DFT results

- orthorhombic WBi2O6 [Pca2_1, orthorhombic], r2SCAN-optimized structure: HSE06 with spin-orbit coupling calculated least direct gap 3.31 eV
- AuSe (gold selenide) [C2/m, monoclinic]: DFT (r2SCAN) calculated least direct gap 1.12 eV
- cubic CdF2: vdW-DF2 calculated least direct gap 3.28 eV [experiment: smallest direct gap = 8.4 eV]
- VMoO5 (vanadium molybdenum oxide) [P4/n, tetragonal]: RPBE calculated least direct gap 0.95 eV [experiment: optical gap = 0.9 eV (direct allowed extrapolation, lower of two edges, photoacoustic spectroscopy)]
- Eu3In2P4 [Pnnm]: B3LYP calculated least direct gap 0.85 eV [experiment: band gap = 0.5 eV (approximate, from Eg/2kT fit over 130-300 K, resistivity vs temperature)]
- SrB6 [Pm-3m], on the r2SCAN structure: GLLB-SC calculated least direct gap 0.37 eV [experiment: band gap = 1.15 eV (cubic hexaboride, single crystal, ARPES)]
- 1T-ZrSe2 [P-3m1]: hybrid DFT (HSE06) calculated least direct gap 1.88 eV [experiment: smallest direct gap = 1.61 eV]
- γ-CuI [F-43m, cubic]: OFR2 calculated least direct gap 1.43 eV [experiment: band gap = 3.12 eV]
- RbPSe6 [Pca2_1, orthorhombic]: LAK calculated least direct gap 2.19 eV
- alpha-La2S3: r2SCANh calculated least direct gap 1.86 eV [experiment: La2S3 (γ, Th3P4-defect structure, I-43d): optical gap = 2.9 eV]
- K2O2 (potassium oxide) [Cmce, orthorhombic]: DFT (r2SCAN) calculated least direct gap 3.04 eV
- 2H-WSe2, structure relaxed with r2SCAN+rVV10: G₀W₀@HSE06 calculated least direct gap 2.01 eV [experiment: smallest direct gap = 1.71 eV (2H, 77 K, A exciton transition energy, exciton binding not added)]
- alpha-CuN3: hybrid DFT (HSE06) calculated least direct gap 3.39 eV [experiment: band gap = 4.17 eV]
- spherocobaltite (CoCO3): hybrid DFT (HSE06) calculated least direct gap 4.73 eV
- Li2ZnGe (lithium zinc germanide) [F-43m, cubic]: DFT (LDA) calculated least direct gap 0.76 eV
- RbOs2O6 [Fd-3m]: HSEsol calculated least direct gap 0.44 eV
- vacancy-ordered double perovskite Cs2TeBr6, structure relaxed with r2SCAN+rVV10: QSGW calculated least direct gap 4.26 eV
- Li2In2SiSe6 [Cc], on the r2SCAN+rVV10 structure: CAM-B3LYP calculated least direct gap 5.05 eV [experiment: optical gap = 2.54 eV (at an unstated temperature)]
- InSb2S4Cl [C2/m], on the r2SCAN+rVV10 structure: LC-ωPBE calculated least direct gap 6.57 eV [experiment: band gap = 1.8 eV (UV-vis diffuse reflectance)]
- NiO (nickel oxide) [Fm-3m, cubic]: B3LYP calculated least direct gap 4.78 eV [experiment: NiO (R-3m): band gap = 4.0 eV (powder, O K-edge x-ray emission and absorption)]
- yttrium gallium garnet (Ga5Y3O12): DFT-PBEsol calculated least direct gap 3.53 eV [experiment: optical gap = 5.93 eV (8 K, host exciton peak)]
- chalcopyrite AgInSe2 [I-42d], on the r2SCAN+rVV10 structure: PBE0 calculated least direct gap 1.52 eV [experiment: band gap = 1.22 eV (chalcopyrite, 13 K, optical absorption)]
- ZrSeS [P3m1, trigonal]: MS2 calculated least direct gap 1.54 eV
- BeBr2 [Ibam]: DFT-PBEsol calculated least direct gap 5.42 eV
- Cs5P5Se12 [P-4, tetragonal], structure relaxed with r2SCAN+rVV10: r2SCAN0 calculated least direct gap 3.26 eV [experiment: optical gap = 2.17 eV (approximate, absorption edge)]
- benitoite (TiBaSi3O9): r2SCANh calculated least direct gap 4.72 eV
- rhombohedral CsGeCl3: r2SCAN+D3 calculated least direct gap 2.15 eV
- hexagonal La2O3: optB86b-vdW calculated least direct gap 3.92 eV [experiment: La2O3 (C-form, Ia-3): optical gap = 5.6 eV (film, onset of strong absorption, UV absorption edge)]
- calomel (HgCl): hybrid DFT (HSE06) calculated least direct gap 4.37 eV
- wurtzite CdS [P6_3mc, hexagonal], structure relaxed with r2SCAN+rVV10: G₀W₀@r2SCAN, plus r2SCAN's shift by spin-orbit coupling calculated least direct gap 2.47 eV [experiment: band gap = 2.42 eV (bulk)]
- h-MnYO3 [P6_3cm, hexagonal], cell and ions relaxed in r2SCAN+U: r2SCANh calculated least direct gap 2.04 eV [experiment: optical gap = 1.28 eV (hexagonal, single crystal, 298 K, absorption edge)]
- NaCl-type RbI: HSE06, corrected for spin-orbit coupling calculated least direct gap 4.45 eV [experiment: band gap = 6.3 eV (NaCl structure)]